First-principles data

Q: What does HISS give for As2Hf3P2Zr3 in Cm?
A: The V/N is 19.6 Å³ per atom.

Q: What does DFT (PBEsol) give for delafossite copper aluminum oxide in R-3m?
A: The V/N is 9.9 Å³ per atom.
Measurements on it find a volume of 10.04 Å³/atom (diffraction).

Q: What does DFT (r2SCAN) give for CoIrMo2 in P4/mmm?
A: The V/N is 13.8 Å³ per atom.

Q: What does DFT (PBEsol) give for GeSSeSn in Pmmn?
A: The V/N is 22.5 Å³ per atom.

Task: estimate the DFT (r2SCAN) result for CaCl2I4RbV in C2.
Answer: V/N 39.8 Å³ per atom

Task: estimate the SevenNet-l3i5 (machine-learned potential) result for Ca3OSi in Imma.
Answer: V/N 21.1 Å³ per atom
Experimentally, Ca3OSi (Pnma) has a volume of 20.98 Å³/atom (diffraction).

Task: estimate the DFT (PBEsol) result for Mg2Se4Si in Fd-3m.
Answer: V/N 22.0 Å³ per atom

Q: What does PET-MAD-S 1.6 (machine-learned potential) give for Cu2GeTe3 in Cm?
A: The V/N is 26.9 Å³ per atom.

Task: estimate the DFT (r2SCAN) result for CuMo in P4/mmm.
Answer: V/N 13.6 Å³ per atom

Task: estimate the DFT (PBEsol) result for CuPd3 in P63/mmc.
Answer: V/N 13.8 Å³ per atom

Q: What does DFT (PBEsol) give for TaNbSnO6 in Cm?
A: The V/N is 14.4 Å³ per atom.

Task: estimate the hybrid DFT (HSE06) result for Pb4CdTe2S3 in Immm.
Answer: V/N 28.8 Å³ per atom

Task: estimate the r²SCAN+SOC result for AgCuZn2 in Imma.
Answer: V/N 14.1 Å³ per atom

Q: What does DFT (PBEsol) give for CuIn4Y5 in P4/mmm?
A: The V/N is 24.4 Å³ per atom.

Task: estimate the DFT (r2SCAN) result for O4SnZr in I-4m2.
Answer: V/N 14.1 Å³ per atom

Q: What does DFT (PBEsol) give for C2OTi4 in C2/m?
A: The V/N is 11.1 Å³ per atom.

Task: estimate the Stillinger-Weber (force field) result for Zn2Cd2SSeTe2 in Amm2.
Answer: V/N 27.2 Å³ per atom

Task: estimate the SevenNet-l3i5 (machine-learned potential) result for Ge2LaMnPd in I-4m2.
Answer: V/N 19.3 Å³ per atom

Q: What does PET-OMat-S (machine-learned potential) give for TiNbAl6 in C2/m?
A: The V/N is 15.9 Å³ per atom.

Q: What does PET-MAD-S 1.6 (machine-learned potential) give for Sc3AsTe in P21/m?
A: The V/N is 22.6 Å³ per atom.

Task: estimate the HISS result for As3Mo2 in C2/m.
Answer: V/N 16.9 Å³ per atom

Q: What does DFT (r2SCAN) give for Mo2Fe in Fmmm (remark: doubtful: the cells may differ in a second way, such as a distortion that only some of them made, so their differences needn't come from the stated change)?
A: The V/N is 13.8 Å³ per atom.

Task: estimate the MS-B86bl result for Co5Ta2W in Pmmm.
Answer: V/N 12.5 Å³ per atom

Task: estimate the DFT (PBEsol) result for Ag3AuSn4Sb4 in P-43m.
Answer: V/N 25.5 Å³ per atom